First-principles data

Q: What does EAM (force field) give for PdNi3 (space group Pmmm)?
A: The V/N is 12 Å^3/atom.

Task: estimate the SevenNet-l3i5 (machine-learned potential) result for ZrTiN2 (space group R-3m) (+1.6% biaxial strain in the (0001) plane).
Answer: V/N 11 Å^3/atom

Experimentally, Ta (Im-3m) has a volume of 18.06 Å³/atom (diffraction).
Task: estimate the PBE result for Ta (space group Im-3m).
Answer: V/N 18 Å^3/atom

Task: estimate the PBEsol result for PbCd2Se3 (space group Imm2).
Answer: V/N 31 Å^3/atom

Task: estimate the r2SCAN+D3(BJ) result for WMo2ReS8 (space group Cm).
Answer: V/N 18 Å^3/atom

Q: What does MACE-MPA-0 (machine-learned potential) give for Si2CGe (space group R3m) (+1% uniaxial strain along [0001])?
A: The V/N is 15 Å^3/atom.

Q: What does r2SCAN give for MgCdSe2 (space group P3m1)?
A: The V/N is 28 Å^3/atom.

Task: estimate the MACE-MPA-0+D3(BJ) (machine-learned potential) result for CsBaI3 (space group Pnma) ([001] axis strained uniaxially by -2.25%).
Answer: V/N 48 Å^3/atom

Task: estimate the PBEsol result for TaW3Si3Ge (space group Pmm2) (-1.6% biaxial strain parallel to (100)).
Answer: V/N 15 Å^3/atom

Q: What does PET-MAD-S 1.6 (machine-learned potential) give for Ga2InN3 (space group P-3m1)?
A: The V/N is 10 Å^3/atom.

Task: estimate the PBE+D4 result for Ga4Al3PAs6 (space group R3m) (under 6 GPa).
Answer: V/N 21 Å^3/atom

Task: estimate the SevenNet-0 (machine-learned potential) result for VSnS4 (space group Cmmm).
Answer: V/N 21 Å^3/atom